{"compound": "C4HP5", "space_group": "P2_1/c, no. 14", "method": "r²SCAN+D3(BJ)", "remark": "doubtful: a missing or small moment may come from starting with too little spin, or none", "calculated band gap [eV]": 0.00}
{"compound": "Ca2CuAgCoO2S2", "space_group": "I-4m2, no. 119", "method": "hybrid DFT (HSE06)", "remark": "doubtful: the run may have ended in a false, metastable or unconverged electronic or spin state", "calculated band gap [eV]": 0.00}
{"compound": "AuBr3", "space_group": "P2_1/c, no. 14", "method": "evGW0@r²SCAN", "calculated band gap [eV]": 2.05}
{"compound": "Ni2CuIn", "space_group": "P4/mmm, no. 123", "method": "MGGAC", "calculated band gap [eV]": 0.00}
{"compound": "Hf3Si3N8", "space_group": "C2, no. 5", "system": "+1% biaxial strain in the (001) plane, other dimensions held", "method": "HSE06@PBE", "calculated band gap [eV]": 3.12}
{"compound": "Sr3N2", "space_group": "C2/m", "method": "r²SCAN-L", "calculated band gap [eV]": 0.91}
{"compound": "WMoAs2Br2", "space_group": "P3m1, no. 156", "system": "+1% biaxial strain in the (0001) plane", "method": "HSE06+D3(BJ)", "calculated band gap [eV]": 1.06}
{"compound": "Y2O2Te", "space_group": "I4/mmm, no. 139", "system": "on the lattice of U2O2Te", "method": "hybrid DFT (HSE06)", "calculated band gap [eV]": 1.71}
{"compound": "VMnPt4Al2", "space_group": "P4mm, no. 99", "system": "+2.25% shear strain between [100] and [001]", "method": "DFT (r2SCAN)", "calculated band gap [eV]": 0.00}
{"compound": "Pb7S5Se2", "space_group": "C2/m, no. 12", "method": "SCAN+rVV10", "calculated band gap [eV]": 0.60}
{"compound": "V2Cr2C3", "space_group": "C2/m, no. 12", "system": "+0.5% biaxial strain in the (001) plane", "method": "TM", "calculated band gap [eV]": 0.00}
{"compound": "AuAgBr5", "space_group": "C2/m, no. 12", "method": "SG4", "calculated band gap [eV]": 0.00}
{"compound": "InGaN2", "space_group": "R3m, no. 160", "system": "+3.6% shear strain between [11-20] and [1-100]", "measured": "In0.5Ga0.5N (alloy, wurtzite, P63mc): band gap 1.75 eV (film, 295 K, optical absorption)", "method": "AM05", "remark": "doubtful: the gap is so narrow that the bands may be crossed or inverted", "calculated band gap [eV]": 0.14}
{"compound": "Cu2TlAlSe4", "space_group": "Aem2, no. 39", "method": "DFT (r2SCAN)", "calculated band gap [eV]": 0.00}
{"compound": "Ag3PO4", "space_group": "Pnma, no. 62", "method": "DFT (r2SCAN)", "calculated band gap [eV]": 0.62}
{"compound": "InGeTe3", "space_group": "R-3", "system": "-4.5% biaxial strain in the (0001) plane", "method": "PBEsol0", "calculated band gap [eV]": 1.31}